Calculated properties

With PET-MAD-S 1.6 (machine-learned potential), we obtain for tetragonal Mg2ZnSe2Te in I-4m2 a mean atomic volume of 27 Å³/atom.

With MACE-MPA-0 (machine-learned potential), we obtain for tetragonal MnCo2Ni9 in P4/mmm a mean atomic volume of 11 Å³/atom.

With r2SCAN+D3(BJ), we obtain for C5H5ClIN in P21/m (-2.25% uniaxial strain along [001]) a mean atomic volume of 14 Å³/atom. Experimentally, unstrained C5H5ClIN (P21/m) has a volume of 14.63 Å³/atom (295 K, diffraction).

Calculations on orthorhombic NiPt in Pmma (under 3 GPa pressure) with DFT-PBEsol yield a mean atomic volume of 13 Å³/atom.

With DFT-PBEsol, we obtain for tetragonal carborundum in P-4m2 a mean atomic volume of 10 Å³/atom. When SiC (51-layer polytype, R3m) is measured, the volume is 10.34 Å³/atom (diffraction).

With DFT-PBEsol, we obtain for beta1-Cu3Al a mean atomic volume of 12 Å³/atom.

Calculations on rhombohedral lead zirconium oxide in R-3 (ε_[0001] = +0.5%, uniaxial) with DFT-HSE06 (remark: doubtful: it relaxed to a cell whose proportions differ from the given one's by over 8%) yield a mean atomic volume of 19 Å³/atom. As measured, unstrained PbZrO3 (Pbam) has a volume of 14.25 Å³/atom (300 K, diffraction).

With r2SCAN+D3(BJ), we obtain for rhombohedral sulphur in R-3m (remark: doubtful) a mean atomic volume of 22 Å³/atom. Measurements on S (Fddd) find a volume of 25.76 Å³/atom (298 K, diffraction).